Simulation summary

Crystal, Space group, Functional, Remark, Result, experimental value
α-beryllium oxide, -, B3LYP, without LO-TO splitting, maximum zone-center phonon frequency (no LO-TO splitting) 898 cm^-1, "highest zone-centre phonon = 1097 cm⁻¹ (bromellite, Raman)"
orthorhombic BiMn2O5, Pbam, PBE+U, -, volume 12 Å^3/atom, volume = 11.59 Å³/atom (diffraction)
B2 zirconium cobalt, Pm-3m, optB86b-vdW, -, formation enthalpy -0.3 eV per atom, "formation enthalpy = -71.6 kJ/mol (298 K, direct synthesis calorimetry)"
pyrite-type platinum diarsenide, -, r2SCAN+rVV10, -, cohesive energy E_coh 4.68 eV per atom, -
Heusler Co2FeSi, -, vdW-DF3-opt2, -, lattice parameter a 5.586 Å, a = 5.64 Å (Heusler)
orthorhombic zinc monoantimonide, Pbca, PBE+D3, -, elastic stiffness coefficient c33 97.0 GPa; elastic stiffness coefficient c44 18.5 GPa; elastic stiffness coefficient c66 33.3 GPa, -
monoclinic GaCl3 (gallium trichloride), C2/m, r2SCAN+D4, -, "lattice parameter a 12.012 Å; unit-cell edge length b 6.809 Å; lattice parameter c 7.019 Å; ∠(a, c) 125.84 deg", -
monoclinic KPb2Cl5 (potassium lead chloride), P2_1/c, GGA-PBE, it relaxed far from the starting structure, elastic stiffness coefficient c33 35.0 GPa; elastic stiffness coefficient c44 10.2 GPa; elastic stiffness coefficient c66 10.6 GPa, -
B2 nitinol, Pm-3m, revPBE, -, formation enthalpy -0.4 eV per atom, formation enthalpy = -68 kJ/mol (B2)
MgCu2-type ZrFe2, -, revTPSS, -, bulk modulus B0 167 GPa, "bulk modulus = 148.2 GPa (C15 Laves, polycrystal, corrected for porosity, ultrasonic pulse-echo)"
zircon-type dysprosium vanadate, -, LAK, -, volume 14 Å^3/atom, volume = 13.42 Å³/atom (diffraction)
cubic GdRh2, Fd-3m, GGA-PBE, -, spin moment at the Gd site 6.99 μ_B, -